ZrWGe2Si2 (space group C2/m) by PET-OMAD-S (machine-learned potential) (remark: without LO-TO splitting) -> ω_max(Γ) 321 cm^-1
hexagonal diamond elemental silicon (space group P63/mmc), biaxially strained by +1.5% in the (10-10) plane by PBEsol (remark: without LO-TO splitting) -> ω_max(Γ) 496 cm^-1 [experimental value: unstrained Si (4-layer polytype, P63/mmc): highest zone-centre phonon 516 cm⁻¹ (powder, Raman at room temperature)]
Hg2Zn3Se4Te (space group R3m), pressure: 8 GPa by r²SCAN (remark: without LO-TO splitting) -> ω_max(Γ) 269 cm^-1
tantalum heminitride (space group P63/mmc) by PET-MAD-S 1.6 (machine-learned potential) (remark: without LO-TO splitting) -> ω_max(Γ) 590 cm^-1
Ba2Ag (space group I4/mmm) by rev-vdW-DF2 (remark: without LO-TO splitting) -> ω_max(Γ) 91 cm^-1
ZrMoV4 (space group F-43m) by PET-OMat-S (machine-learned potential) (remark: without LO-TO splitting) -> ω_max(Γ) 333 cm^-1
SrZrSeO6 (space group P312), on the lattice of SrZrTeO6 by r²SCAN (remark: without LO-TO splitting) -> ω_max(Γ) 643 cm^-1
NiAs-type aluminium arsenide (space group P63/mmc), biaxially strained by +2.4% in the (0001) plane by HSE06 (remark: without LO-TO splitting) -> ω_max(Γ) 416 cm^-1 [experimental value: unstrained AlAs (zinc blende, F-43m): highest zone-centre phonon 363 cm⁻¹ (Raman)]
CoAl2 (space group I4/mmm) by LDA (remark: without LO-TO splitting) -> ω_max(Γ) 475 cm^-1
Be2Zn3S2Se3 (space group R3m) by r²SCAN (remark: without LO-TO splitting) -> ω_max(Γ) 602 cm^-1
ilmenite-type calcium tin oxide, -3% [11-20] uniaxial strain by LDA (remark: without LO-TO splitting) -> ω_max(Γ) 622 cm^-1
PtAgCu3 (space group R3m) by PBEsol (remark: without LO-TO splitting) -> ω_max(Γ) 252 cm^-1
barium fluorogermanate (space group Fm-3m) by PET-MAD-S 1.6 (machine-learned potential) (remark: without LO-TO splitting) -> ω_max(Γ) 648 cm^-1
SbN9 (space group R-3), pressure: 4 GPa by HSE06+D3(BJ) (remark: without LO-TO splitting) -> ω_max(Γ) 2300 cm^-1
chalcopyrite CuAlSe2 (space group I-42d), +2.25% uniaxial strain along [110] by PET-OMat-S (machine-learned potential) (remark: without LO-TO splitting) -> ω_max(Γ) 345 cm^-1
TiAuAl (space group P-62m) by PBEsol (remark: without LO-TO splitting) -> ω_max(Γ) 317 cm^-1
InGaSe2 (space group P3m1), pressure: 2 GPa by rVV10 (remark: without LO-TO splitting) -> ω_max(Γ) 260 cm^-1
PtNiGeSi (space group Pmm2), pressure: 7.5 GPa by HSE06 (remark: without LO-TO splitting) -> ω_max(Γ) 422 cm^-1
LaPd2Ag3 (space group P6/mmm) by PBEsol (remark: without LO-TO splitting) -> ω_max(Γ) 253 cm^-1
YPd (space group Cmcm) by HSE06 (remark: without LO-TO splitting) -> ω_max(Γ) 168 cm^-1
NiTeSe (space group Pmn21) by MACE-MPA-0 (machine-learned potential) (remark: without LO-TO splitting) -> ω_max(Γ) 187 cm^-1
LaHgBiO (space group P4/nmm) by HSE06 (remark: without LO-TO splitting) -> ω_max(Γ) 338 cm^-1
antiperovskite Ca3SnO (space group Pm-3m), biaxially strained by +1.5% in the (111) plane by rev-vdW-DF2 (remark: without LO-TO splitting) -> ω_max(Γ) 319 cm^-1
33R-SiC (space group R3m), -1% biaxial strain in the (11-20) plane by r²SCAN (remark: without LO-TO splitting) -> ω_max(Γ) 989 cm^-1 [experimental value: unstrained SiC (3C (zinc blende), F-43m): highest zone-centre phonon 797.5 cm⁻¹ (292 K, FTIR reflectance)]
FeCu2Sn4 (space group I4/mmm) by PBEsol (remark: without LO-TO splitting) -> ω_max(Γ) 183 cm^-1
BaMg2Cu2 (space group I4/mmm), -1.5% [001] uniaxial strain by SG4 (remark: without LO-TO splitting) -> ω_max(Γ) 248 cm^-1
Ta8MnMo (space group P-1), pressure: 10 GPa by MACE-MPA-0 (machine-learned potential) (remark: without LO-TO splitting) -> ω_max(Γ) 248 cm^-1
HfZr2PbO8 (space group I-42m), pressure: 2.5 GPa by PBEsol (remark: without LO-TO splitting) -> ω_max(Γ) 674 cm^-1
gold monochloride (space group I41/amd), biaxially strained by -1.5% in the (001) plane by PBEsol (remark: without LO-TO splitting) -> ω_max(Γ) 330 cm^-1
SrRuO3 (space group I4/mcm) by PET-OMat-S (machine-learned potential) (remark: without LO-TO splitting) -> ω_max(Γ) 627 cm^-1
Li4SrBi2 (space group R-3m) by PBEsol (remark: without LO-TO splitting) -> ω_max(Γ) 365 cm^-1
Sr2Cu3O5 (space group Cmmm) by r²SCAN (remark: without LO-TO splitting) -> ω_max(Γ) 572 cm^-1